Computed values

Task: estimate the r²SCAN result for TlTiSbO6 in P312.
Answer: optical permittivity ε_opt 5.48, frequency of the lowest Γ-point optical mode 86 cm^-1, highest zone-centre vibrational frequency including the LO shift 706 cm^-1 and mean polar phonon frequency 141 cm^-1

Task: estimate the phonons alone in PBEsol, at 300 K result for CsTi2Bi2N in P4/mmm.
Answer: electron mean free path λ (300 K) 3.1 nm

Q: What does r²SCAN give for monoclinic RbNaSiO3 in Cc?
A: The density ρ is 3.38 g/cm3 and the cohesive energy of the solid is 5.00 eV per atom.

Task: estimate the optB86b-vdW result for rhombohedral SbSiTe3 in R-3.
Answer: E_form -0.10 eV per atom

Q: What does the learned potential PET-MAD give for orthorhombic Zr2Re4Os3 in Immm?
A: The relative energy ΔE of the lowest-energy competitor found (crystal = 0, energies and relaxed geometries from the same ML force field) is -232 meV/atom.

Task: estimate the HSE result for orthorhombic CuBeGaTe3 in C2221.
Answer: magnetic moment 0.00 Bohr magnetons per atom

Q: What does r²SCAN give for cubic Rh3H8 in Pm-3m?
A: The theoretical Eg is 0.00 eV.

Q: What does r2SCAN+D4 give for trigonal La2GeI2 in P-3m1?
A: The mean atomic volume is 38.3 Å³/atom.
In the lab, it shows a volume of 37.29 Å³/atom (diffraction).